Q: What does hybrid DFT (HSE06) give for rhombohedral FeBi6O12 (space group R-3, No. 148)?
A: The calculated band gap E_g is 0.00 eV.

Task: estimate the DFT (r2SCAN) result for rhombohedral Cu3AuS2 (space group R32, No. 155) (+4.5% [0001] uniaxial strain).
Answer: calculated band gap E_g 1.33 eV

Task: estimate the sX-LDA result for trigonal NaBaVF6 (space group P312, No. 149) (under biaxial strain of +0.5% in the (0001) plane).
Answer: calculated band gap E_g 5.19 eV

Q: What does hybrid DFT (HSE06) give for tetragonal Mg2RuCu (space group P4/mmm, No. 123) (+3% biaxial strain in (110), no Poisson relaxation)?
A: The calculated band gap E_g is 0.00 eV.

Q: What does HSE06+D3(BJ) give for monoclinic S (sulfur) (space group C2/m, No. 12) (at a pressure of 2 GPa)?
A: The calculated band gap E_g is 0.84 eV.
Experiment gives S (orthorhombic, Fddd) at ambient pressure a band gap of 2.6 eV.

Task: estimate the r2SCANh result for rhombohedral TlIF6 (space group R-3m, No. 166).
Answer: calculated band gap E_g 4.68 eV

Task: estimate the GW (G₀W₀@r2SCAN) result for rhombohedral MgAl10O16 (space group R3m, No. 160) (-0.8% [1-100] uniaxial strain).
Answer: calculated band gap E_g 7.63 eV

Task: estimate the hybrid DFT (HSE06) result for hexagonal CaInSn (space group P6_3/mmc, No. 194) (at a pressure of 1.5 GPa).
Answer: calculated band gap E_g 0.00 eV

Task: estimate the hybrid DFT (HSE06) result for HfAuSi2 (space group P4/nmm).
Answer: calculated band gap E_g 0.00 eV

Q: What does vdW-DF-cx give for monoclinic VPtS2Te2 (space group P2/m, No. 10) (lattice parameters set to NbPtS2Te2 values)?
A: The calculated band gap E_g is 0.00 eV.

Q: What does HSE06@PBE give for SnGe3Se3Te (space group Pm) (+1.12% shear strain between [010] and [100])?
A: The calculated band gap E_g is 0.89 eV.

Q: What does evGW0@r2SCAN give for MgGa2SiAs4 (space group Fmm2)?
A: The calculated band gap E_g is 1.73 eV.

Task: estimate the hybrid DFT (HSE06) result for trigonal TiMn2Se6 (space group P-3m1, No. 164) (at a pressure of 4 GPa).
Answer: calculated band gap E_g 0.00 eV

Task: estimate the hybrid DFT (HSE06) result for monoclinic Au2InSeS2 (space group Cc, No. 9) (lattice parameters set to Cu2InSeS2 values).
Answer: calculated band gap E_g 0.00 eV

Task: estimate the HSE06@PBE result for trigonal HfSn4Se10 (space group P-3m1, No. 164).
Answer: calculated band gap E_g 1.23 eV

Q: What does DFT (PBEsol) give for AuTaBr6 (space group R-3)?
A: The calculated band gap E_g is 0.73 eV.

Q: What does DD-r2SCANH give for monoclinic C6H14O5 (space group C2, No. 5) (at a pressure of 1.5 GPa)?
A: The calculated band gap E_g is 9.85 eV.

Q: What does r2SCAN+D3(BJ) give for monoclinic C7H6P2 (space group P2_1, No. 4)?
A: The calculated band gap E_g is 2.31 eV.

Q: What does DFT (PBEsol) give for AgCNS (space group C2/c)?
A: The calculated band gap E_g is 2.19 eV.
When AgCNS (C2/c) is measured, the band gap is 3.4 eV (powder, nanostructure, diffuse reflectance).

Q: What does DFT-LDA give for CuSn3 (space group Pm-3m) (on the lattice of CuIn3)?
A: The calculated band gap E_g is 0.00 eV.

Task: estimate the PBEsol+DMFT result for orthorhombic CoTl2 (space group Fddd, No. 70).
Answer: calculated band gap E_g 0.00 eV

Q: What does rev-vdW-DF2 give for trigonal Hf3Br2Cl4 (space group P3m1, No. 156) (under biaxial strain of -2.25% in the (0001) plane)?
A: The calculated band gap E_g is 0.33 eV.

Q: What does HSE06+D3 give for orthorhombic GeH2ClI (space group Pna2_1, No. 33)?
A: The calculated band gap E_g is 4.70 eV.

Task: estimate the DFT (r2SCAN) result for orthorhombic Co10NiPtAl4 (space group Imm2, No. 44) (-4.5% axial strain along [100] at fixed cross-section).
Answer: calculated band gap E_g 0.00 eV